Calculated properties

(001) Ti2TaTl surface in P4/mmm, tetragonal by r²SCAN -> surface energy 1.47 J/m²
(100) Mo5Mn6Si8 surface in Pnma, orthorhombic by RPBE -> adsorption energy of H by RPBE -0.67 eV
SmOI in P4/nmm, tetragonal by r²SCAN+rVV10 (remark: 4f levels left out) -> calculated band gap 3.98 eV
TiIr7N16 in P1, triclinic by r²SCAN -> density 12.16 g/cm³, energy above competing phases 358 meV/atom, cohesive energy 5.27 eV/atom, states at Fermi level 0.17 per eV per atom
(131) TaNb2Mo2 surface in Cmcm, orthorhombic by r²SCAN -> work function 4.35 eV
PrNiRh in Imma, orthorhombic by r²SCAN -> bulk modulus 135 GPa
Cu2HfSn in P63/mmc, (10-10) surface by r²SCAN -> work function 4.92 eV
(11-21) C40 NbGe2 surface by r²SCAN -> adsorption energy of whole H2O in r2SCAN -0.95 eV
La24YGa7O48 in Cm by r²SCANh -> density 6.12 g/cm³, energy above competing phases 15 meV/atom
CaTm2S4 in Pnma, orthorhombic by HSE06 (remark: 4f levels left out) -> calculated band gap 2.44 eV
Bi12SnO20 in I23, cubic, substitutional Cr on the Sn site (CrSn) by the study of a defect (r²SCAN, against HSE06's band edges) -> defect's formation energy in mid-gap, under the growth that favours it -1.25 eV
Ir3Si5 in P2_1/c, monoclinic by HSE06 -> net moment 0.00 μB per atom
Cu3BeSe4 in I-42m, tetragonal by r²SCAN -> bulk modulus 77 GPa
stenonite (Sr2Al(CO3)F5) by HSE06 -> energy of formation -3.29 eV per atom
B3 BeTe by HSE06+D3 -> calculated band gap 2.53 eV [measured: band gap = 2.8 eV]
Sc8As4Se3 in C2/m, monoclinic by r²SCAN -> density 4.65 g/cm³, energy above competing phases 52 meV/atom, cohesive energy 5.00 eV/atom, states at Fermi level 0.48 per eV per atom
PdCd8Zn7Sn16Sb32 in P-4, tetragonal by r²SCAN+rVV10 -> net moment 0.00 μB per atom
pseudowollastonite-type SrGeO3 by HSE06 -> net moment 0.00 μB per atom
LiMgPt2Al2 in P-3m1 by r²SCAN -> energy of formation -0.94 eV per atom
Pb7GaZr8O24 in P1, triclinic by B3LYP -> calculated band gap 2.14 eV
chalcopyrite CuBSe2 by a fit to the RPA's screening (on r²SCAN's bands) -> inverse range of the screening 1.32 Å⁻¹
Nb5Al in Cmmm, orthorhombic by r²SCAN -> energy of formation -0.13 eV per atom
Ni2SiO4 in Fd-3m, cubic by HSE06 -> net moment 0.00 μB per atom
Nb4W3 in R-3m, rhombohedral by r²SCAN -> bulk modulus 233 GPa
InTi7N8 in Fm-3m, cubic, neutral N vacancy (VN), N-rich by r²SCAN -> defect formation energy 2.11 eV
CaCuF4 in I4/mcm, tetragonal by r²SCAN+U+rVV10 -> energy of formation -3.10 eV per atom
ZrGa2-type TiAl2 by r²SCAN -> elongation of the equilibrium shape 1.06, flatness of the equilibrium shape 1.06, mean surface energy of the equilibrium shape 1.678 J/m², formation energy of a 5 nm particle -0.251 eV per atom, sphericity of the equilibrium shape 0.91
Ca4ZnO5 in I4, tetragonal by HSE06 -> calculated least direct gap 5.00 eV
delafossite CuGaO2 by r²SCAN -> volume 10.9 Å³ per atom [measured: volume = 11.32 Å³/atom (diffraction)]
Ti5Si2Sb in I4/mcm, tetragonal by r²SCAN -> density 5.26 g/cm³, energy above competing phases 6 meV/atom, cohesive energy 5.16 eV/atom, states at Fermi level 0.84 per eV per atom
HfGeTe4 in Cmc2_1, orthorhombic by HSE06+D3 -> calculated band gap 0.59 eV [measured: optical gap = 0.6 eV (assuming an indirect gap, at room temperature, from a Tauc plot of absorption)]
Hf3C2O in C2/m, monoclinic by r²SCAN -> bulk modulus 231 GPa